Simulation summary

InBiS [C2/m], sheet, 5 layers | r²SCAN+D3(BJ) | ionization potential (IP) 4.88 eV
CuAu-type CuInS2, indium-site gold (Au_In), site fraction 1/8 | BLYP | calculated widest gap in the density of states around E_F 0.263 eV | calculated energy separation between the highest filled and lowest empty states 0.000 eV; vs experimental value: undoped CuInS2 (I-42d): band gap 1.5 eV (optical absorption and thermoreflectance)
In7P5Sb2 [P1], neutral P vacancy (site 4 of 5), 28-atom cell, from the pure elements | PET-MAD-S 1.6 (machine-learned potential) | energy of formation 2.56 eV
Ca2Y3S6 [C2/m, no. 12], neutral calcium vacancy (V_Ca), 33-atom cell, μ_i = μ_i(pure element) | DFT (PBEsol) | energy of formation 2.80 eV
GdCd3 [P63/mmc, no. 194], (0001) face, 7.4 Å thin film | HSE06 hybrid DFT | spin polarisation in the vicinity of the Fermi level -31.12 % | maximum spin magnetic moment on a single atom 7.309 Bohr magnetons
MgCd2S3, (10-10)-cut slab, film thickness ~10 Å, {211}-oriented with respect to the parent cubic axes, Zn in place of the outermost Cd | HSE06 hybrid DFT | calculated band-gap energy 2.01 eV
YPd8Ga4 [C2/m, no. 12], gallium-site indium (In_Ga), site fraction 1/8 | r2SCAN meta-GGA | density of electronic states g(E) within roughly 0.4 eV on either side of the Fermi level 0.392 states/eV per atom
V11Ir [C2/m, no. 12], neutral vanadium vacancy (Vac_V) (site 4 of 5), 24-atom supercell, V-rich conditions | r2SCAN meta-GGA | energy of formation 3.39 eV
Ta5Fe [P4/mmm, no. 123] | SevenNet-l3i5 (machine-learned potential) (remark: without LO-TO splitting) | top zone-centre optical mode 175 cm-1
ordered Hf0.75Ti0.25O2 [Pm, no. 6], oxygen-site phosphorus (P_O) (site 4 of 8), site fraction 1/32 | HSE06 hybrid DFT | lattice parameter a 5.617 Å | cell length b 3.318 Å | unit-cell edge length c 6.468 Å | ⟨d_NN⟩ (dopant site, 14-fold coordination) 2.620 Å | volume change per atom 3.443 %
Y6MnAs2 [P31m, no. 157], arsenic-site gallium (Ga_As), site fraction 1/6 | HSE06 hybrid DFT | density of electronic states g(E) within roughly 0.4 eV on either side of the Fermi level 0.385 states/eV per atom | spin polarisation in the vicinity of the Fermi level 20.89 % | net spin magnetic moment per cell 3.77 Bohr magnetons | maximum spin magnetic moment on a single atom 3.922 Bohr magnetons
half-Heusler NbCoGe, (110) face, 6.0 Å thin film | r2SCAN meta-GGA | surface energy 2.65 J m-2
A15 Nb3Ir, niobium-site manganese (Mn_Nb), site fraction 1/24 | r2SCAN meta-GGA | density of electronic states g(E) within roughly 0.4 eV on either side of the Fermi level 0.678 states/eV per atom | spin polarisation in the vicinity of the Fermi level 3.58 % | maximum spin magnetic moment on a single atom 3.434 Bohr magnetons
SrPt2GaAl [I-4m2, no. 119], platinum-site palladium (Pd_Pt), site fraction 1/10 | PET-OMat-S (machine-learned potential) | substitutional energy 0.52 eV
LiBa2Sr2B3N6 [Fmmm, no. 69] | DFT-LDA (remark: doubtful: it includes the strain energy of another functional's geometry) | energy relative to the composition-weighted average of LiSr4B3N6 and LiBa4B3N6 in their Im-3m forms -3.364 meV/atom
CsSnF2Br [Cm, no. 8] | DFT (PBEsol) | K_0 10 GPa